Calculated properties

DFT-r2SCAN predicts that a neutral Al-on-In antisite defect in InAl₃C₃ (space group P6̄m2) (28-atom cell, chemical potentials of the pure elements) has a defect formation energy of -0.75 eV.
DFT-PBEsol gives ordered Ge₀.₅Si₂.₅C (112̄0) (space group R3m) (slab thickness = 4.9 Å) a work function of 4.91 eV.
DFT-PBE gives MnSbS₂Br (010) (space group C2/m) (slab thickness = 5.7 Å) an electron affinity of 4.40 eV.
rev-vdW-DF2 predicts that Ga₂Se₂Te (space group R3̄m) has a calculated band gap of 0.00 eV.
HSE06@PBE predicts that a two-dimensional (2D) nanosheet of WSSe (space group P3̄m1) (2L) has a calculated band gap of 1.59 eV. Experimentally, WSSe (P3m1) has an optical gap of 1.9 eV (film, 1 layer, 0 K, photoluminescence).
HSE06@PBE predicts that SnGa₄Se₇ (space group Pc) has a calculated widest gap near the Fermi level of 2.486 eV and a calculated gap between filled and empty levels of 2.486 eV. As measured, it has a band gap of 2.55 eV.
DFT-PBEsol predicts that the (010) surface of InGaAl2N4 (space group Cm) (4.8 Å film) has a calculated smallest direct gap of 1.049 eV.
DFT (LDA) predicts that the (010) surface of FeB-type TiSi (space group Pnma) (5.4 Å film) has a work function of 4.34 eV.